DFT results

C₂H₄N₂O₂ (space group P2₁/c, #14); r²SCAN+D3(BJ); a 3.421 Å; lattice parameter b 6.165 Å; cell parameter along the c axis 8.822 Å; mass per unit volume 1.686 g/cm^3; mean nearest-neighbor separation 1.100 Å; β angle of the conventional unit cell 111.2 ° [expt.: a = 3.493, b = 6.195, c = 8.952 Å (single crystal, 100 K, single-crystal X-ray diffraction, on the paper's own axes)]
Pb4 S2 Se1 Te1 (space group R3m, #160); r2SCAN; a 4.359 Å; cell parameter along the c axis 42.66 Å; mass per unit volume 7.804 g/cm^3; mean nearest-neighbor separation 3.053 Å
Ga1 Mg4 Sn5 (space group P4/mmm, #123), +2% uniaxial strain along [110]; r2SCAN; a 3.346 Å; cell parameter along the c axis 20.95 Å; mass per unit volume 5.387 g/cm^3; mean nearest-neighbor separation 3.127 Å; distance from gallium to the closest atom in its first coordination shell 3.125 Å; maximum first-shell Ga–neighbour separation r_max 3.346 Å
Ag1 Cu1 Se4 Y2 (space group Pm, #6), +1.2% biaxial strain in the (001) plane; r2SCAN; a 6.678 Å; lattice parameter b 4.200 Å; cell parameter along the c axis 7.135 Å; mass per unit volume 5.519 g/cm^3; mean nearest-neighbor separation 2.587 Å; distance from silver to the closest atom in its first coordination shell 2.585 Å
As2 O6 Ra1 (space group P3̄1m, #162); HSE06; a 4.905 Å; cell parameter along the c axis 6.030 Å; mass per unit volume 6.236 g/cm^3; mean nearest-neighbor separation 1.939 Å
Ga3 In1 La4 O12 (space group P1̄, #2); r2SCAN; a 5.583 Å; lattice parameter b 5.624 Å; cell parameter along the c axis 7.941 Å; mass per unit volume 7.138 g/cm^3; mean nearest-neighbor separation 2.073 Å
Al3 Co1 Ni1 Ru1 (space group P3m1, #156); r2SCAN; a 4.088 Å; cell parameter along the c axis 5.015 Å; mass per unit volume 6.854 g/cm^3; mean nearest-neighbor separation 2.473 Å
Ag1 Bi2 Hf1 Te4 (space group P2/m, #10), at 2 GPa; PBEsol; a 6.993 Å; lattice parameter b 4.691 Å; mass per unit volume 9.123 g/cm^3; mean nearest-neighbor separation 2.936 Å; mean Hf-site bond distance (CN = 6) 2.920 Å
Mg2MnN3 (space group P-1), -3% uniaxial strain along [001]; PBEsol; a 5.300 Å; lattice parameter b 5.332 Å; cell parameter along the c axis 5.724 Å; mass per unit volume 3.453 g/cm^3; mean nearest-neighbor separation 1.840 Å; distance from nitrogen to the closest atom in its first coordination shell 1.678 Å
Al3B4N6As (space group R3m); r2SCAN; a 2.929 Å; cell parameter along the c axis 50.73 Å; mass per unit volume 3.743 g/cm^3; mean nearest-neighbor separation 1.659 Å
Sr2Mo2CP2 (space group C2/m), -1% biaxial strain in the (100) plane; r2SCAN; a 11.59 Å; lattice parameter b 3.870 Å; cell parameter along the c axis 7.238 Å; mass per unit volume 5.254 g/cm^3; mean nearest-neighbor separation 2.340 Å; distance from strontium to the closest atom in its first coordination shell 2.812 Å
Pt1 S4 Se2 Ta2 (space group C2/m, #12), at 3 GPa; r²SCAN+D3(BJ); a 11.69 Å; lattice parameter b 3.273 Å; cell parameter along the c axis 9.763 Å; mass per unit volume 8.178 g/cm^3; mean nearest-neighbor separation 2.412 Å; distance from tantalum to the closest atom in its first coordination shell 2.463 Å
L12 PdCu3 (space group Pm-3m), -2% uniaxial strain along [111]; r2SCAN; a 3.669 Å; mass per unit volume 9.995 g/cm^3; mean nearest-neighbor separation 2.571 Å; distance from palladium to the closest atom in its first coordination shell 2.571 Å; maximum first-shell Pd–neighbour separation r_max 2.617 Å; avg. transverse strain ε_T 0.642 % [expt.: unstrained PdCu3 (L1_2, Pm-3m): a = 3.65 Å]
Cs2 F6 K1 Ti1 (space group Fm3̄m, #225), -0.75% biaxial strain in the (111) plane; r2SCAN; a 9.080 Å; mass per unit volume 4.143 g/cm^3; mean nearest-neighbor separation 2.284 Å; distance from titanium to the closest atom in its first coordination shell 1.983 Å; maximum first-shell Ti–neighbour separation r_max 1.983 Å; relative change in the (111) interplanar spacing 1.006 % [expt.: unstrained Cs2 F6 K1 Ti1 (cubic elpasolite, Fm-3m): a = 9.12 Å]
Mo3 V5 (space group P4/mmm, #123), -1.2% uniaxial strain along [001]; r2SCAN; a 3.060 Å; cell parameter along the c axis 11.97 Å; mass per unit volume 8.035 g/cm^3; mean nearest-neighbor separation 2.624 Å; distance from molybdenum to the closest atom in its first coordination shell 2.617 Å; maximum first-shell Mo–neighbour separation r_max 2.647 Å
Al3 Ti2 W1 (space group Amm2, #38), +1.2% uniaxial strain along [001]; r2SCAN; a 4.027 Å; lattice parameter b 3.721 Å; cell parameter along the c axis 12.56 Å; mass per unit volume 6.360 g/cm^3; mean nearest-neighbor separation 2.742 Å; distance from tungsten to the closest atom in its first coordination shell 2.742 Å